{"compound": "mercuric telluride", "system": "(110) slab, approximately 12 Å thick", "method": "HSE06@PBE", "calculated band gap [eV]": 0.98}
{"compound": "3R-molybdenum(IV) selenide", "space_group": "R3m", "observed": "MoSe2 (3-layer polytype, R3m): optical gap 1.4 eV (nanostructure, 2 layers, 4 K, photoluminescence)", "method": "GFN1-xTB (tight binding)", "remark": "doubtful: it relaxed to a cell whose proportions differ from the given one's by over 8%", "calculated band gap [eV]": 1.00}
{"compound": "zinc-blende aluminium arsenide(110)", "system": "d_slab = 4.1 Å", "observed": "bulk AlAs (F-43m): smallest direct gap 3.13 eV (Γ point)", "method": "HSE06", "calculated direct gap E_g,dir [eV]": 2.903}
{"compound": "ordered Mg0.5Hg0.5Se", "space_group": "R3m", "method": "HSE06@PBE", "calculated band gap [eV]": 0.99}
{"compound": "CuPt-ordered Ga0.5Al0.5As", "system": "In substituting for Al (In_Al), site fraction 1/7", "method": "PBEsol", "cell parameter a [angstrom]": 4.030, "c [angstrom]": 19.75, "average bond length at the dopant site (4 nearest neighbors) [angstrom]": 2.600, "relative change in mean atomic volume [%]": 1.476}
{"compound": "CoPdGe", "space_group": "P4/nmm", "system": "(100) surface, 7.1 Å film", "method": "PET-OMat-S (machine-learned potential)", "E_surf [J m-2]": 1.48}
{"compound": "tetragonal Mn2As", "space_group": "P4/nmm", "system": "(001) surface, 6.3 Å film", "method": "PBEsol", "remark": "doubtful: it includes the strain energy of another functional's geometry", "E_surf [J m-2]": 1.30}
{"compound": "MgCdZnO3", "space_group": "P3m1", "system": "Li substituting for Mg, 1 in 4", "method": "HSE06", "calculated largest gap near E_F [eV]": 1.839, "calculated highest occupied to lowest unoccupied eigenvalue gap [eV]": 0.000}
{"compound": "ordered Ga0.5Al0.5N(11-20)", "space_group": "P3m1", "system": "d_slab = 4.7 Å", "method": "LDA", "remark": "doubtful: it includes the strain energy of another functional's geometry", "E_surf [J m-2]": 2.39}
{"compound": "ordered Ga0.5Al0.5P(11-20)", "space_group": "R3m", "system": "d_slab = 7.7 Å", "method": "PBEsol", "E_surf [J m-2]": 0.92}
{"compound": "zinc-blende gallium(III) nitride", "space_group": "F-43m", "system": "Fe substituting for Ga (Fe_Ga), site fraction 1/16", "method": "PBEsol", "total magnetization of the cell [μB]": 5.001, "largest local magnetic moment (spin contribution) [μB]": 3.701}
{"compound": "hcp gold(0001)", "space_group": "P63/mmc", "system": "d_slab = 4.8 Å", "observed": "Au (Fm-3m): mean surface energy 1.41 J/m² (at melting point, in vacuum, zero creep)", "method": "LDA", "remark": "doubtful: it includes the strain energy of another functional's geometry", "E_surf [J m-2]": 1.14}
{"compound": "ordered Ta0.2Nb0.8N", "space_group": "P-6m2", "system": "neutral Ta monovacancy (V_Ta), 40-atom cell, chemical potentials of the pure elements", "method": "r2SCAN+rVV10", "defect formation enthalpy ΔH_f [eV]": 4.12}
{"compound": "InGaAlSb2As", "space_group": "Pm", "system": "neutral Sb-on-Ga antisite (site 1 of 2), 24-atom cell, from the pure elements", "method": "PBEsol", "remark": "doubtful", "defect formation enthalpy ΔH_f [eV]": 1.50}
{"compound": "ordered Sc0.6In0.4N", "space_group": "R-3m", "method": "r2SCAN", "formation enthalpy [eV atom⁻¹]": -1.26}
{"compound": "InGaAl2O6", "space_group": "R3", "method": "HSE06@PBE", "calculated largest gap near E_F [eV]": 4.485, "calculated highest occupied to lowest unoccupied eigenvalue gap [eV]": 4.485}
{"compound": "RuRhAl2", "space_group": "P4/mmm", "method": "PBE", "single-crystal elastic constant C44 [GPa]": 117.7, "Poisson's ratio from the Hill-averaged bulk and shear moduli": 0.260}
{"compound": "low cristobalite (silicon dioxide)", "system": "neutral O monovacancy (V_O), 24-site supercell", "observed": "undoped SiO2 (phase not stated): band gap 9.0 eV (indirect)", "method": "HSE06@PBE", "calculated largest gap near E_F [eV]": 7.025, "calculated highest occupied to lowest unoccupied eigenvalue gap [eV]": 7.025}
{"compound": "ordered Si0.5Ge0.25Sn0.25(11-20)", "space_group": "P3m1", "system": "d_slab = 4.1 Å, hydrogen termination", "method": "PBEsol", "calculated direct gap E_g,dir [eV]": 2.869}
{"compound": "GaAlInP3(11-20)", "space_group": "P3m1", "system": "d_slab = 4.0 Å", "method": "PBEsol+D3(BJ)", "calculated direct gap E_g,dir [eV]": 2.079}
{"compound": "Bi2Sb2S3Te3", "space_group": "Cm", "method": "PET-OMAD-S (machine-learned potential)", "formation enthalpy [eV atom⁻¹]": -0.21}
{"compound": "layered LiCoO2", "space_group": "R-3m", "method": "HSEsol", "calculated largest gap near E_F [eV]": 4.060, "calculated highest occupied to lowest unoccupied eigenvalue gap [eV]": 4.060}
{"compound": "BiSbSeTe2", "space_group": "P2/m", "system": "2D sheet, 2 ML", "method": "PBE+D3(BJ)", "ionisation energy [eV]": 4.88}
{"compound": "GeSi2N4", "space_group": "I-42d", "system": "neutral interstitial O (O_i), 28-site supercell", "method": "RPBE+D3", "calculated largest gap near E_F [eV]": 2.765, "calculated highest occupied to lowest unoccupied eigenvalue gap [eV]": 2.765}